DFT results

| Compound | Space group | System | experiment | Functional | Result |
|---|---|---|---|---|---|
| In3GaTe4 | I422 | 0.5 GPa | - | DFT-PBEsol | calculated E_gap 0.00 eV |
| Ba2TiZrO6 | P4/mmm | - | - | AM05 | CBM effective mass 0.60 mₑ |
| YLuTa2O8 | P2 | - | - | HSE06@PBE | calculated direct gap E_g,dir 6.404 eV |
| orthorhombic perovskite barium titanate | - | - | BaTiO3 (P4mm): band gap = 3.2 eV | DFT-PBEsol | calculated E_gap 2.10 eV |
| Ca3TiCP2 | P-6m2 | lattice fixed to that of Ca3TiCAs2 | - | DFT-PBE | magnetization M 0.00 μB/atom |
| RuV2NbO8 | Cm | +2.25% strain applied along the [001] axis | - | DFT-PBEsol | electronic density of states near the Fermi level (within about 0.4 eV) 0.354 states/eV per atom; spin polarisation of the electronic states near the Fermi level 39.52 %; largest single-site spin moment (m_max) 0.735 μ_B; elastic strain energy 2.953 meV atom⁻¹; uniaxial stress σ (positive in tension) 3.713 GPa |
| AlSc2Ga3N6 | P3m1 | +2% strain applied along the [0001] axis | - | HSEsol | calculated E_gap 2.46 eV |
| SbVSe4 | P-6m2 | +2% biaxial (0001) strain at constant perpendicular cell length | - | PBE+D3(BJ) | electronic density of states near the Fermi level (within about 0.2 eV) 0.451 states/eV per atom; spin polarisation of the electronic states near the Fermi level -5.44 %; largest single-site spin moment (m_max) 1.047 μ_B; elastic strain energy 7.073 meV atom⁻¹; average in-plane normal stress (+ tensile, − compressive) 2.331 GPa |